Simulation summary

Formula	Symmetry	System	Theory	Result	expt.
MoC/2.2 nm HfO2/1 nm SiO2 (cap plane: 2 Y, contact plane: 3 Ta + 1 Ti)	-	-	Tsu-Esaki tunnelling with the PBEsol/HSE06 barrier and PBEsol band mass	base-10 logarithm of the gate leakage current density -6.71 A/cm²	-
Ba2CdAs2	Ibam	neutral Cd vacancy	r2SCAN meta-GGA	net magnetic moment of the vacancy supercell relative to the pristine supercell 0.00 μB	-
zinc indium selenide (ZnIn2Se4)	No. 25	-	HSE06 hybrid DFT	calculated Eg^dir 1.06 eV	ZnIn2Se4 (alloy, I-42m): smallest direct gap 1.82 eV
neodymium silver silicide (Nd3Ag4Si4)	No. 71	-	r2SCAN meta-GGA	enthalpy of formation -0.54 eV/atom	-
TaO(AsO4)	No. 62	-	r2SCAN meta-GGA	calculated Eg 3.70 eV	-
samarium rhodium germanide (SmRh6Ge4)	No. 187	-	r2SCAN meta-GGA	enthalpy of formation -0.79 eV/atom	-
LaMgVO5	P21/c	-	r2SCAN meta-GGA	total magnetic moment per atom 0.00 Bohr magnetons per atom	-
Th3In5Po2	No. 139	-	r2SCAN meta-GGA	energy relative to the most stable decomposition products -4 meV per atom; total density of states (TDOS) at EF 0.37 per eV per atom	-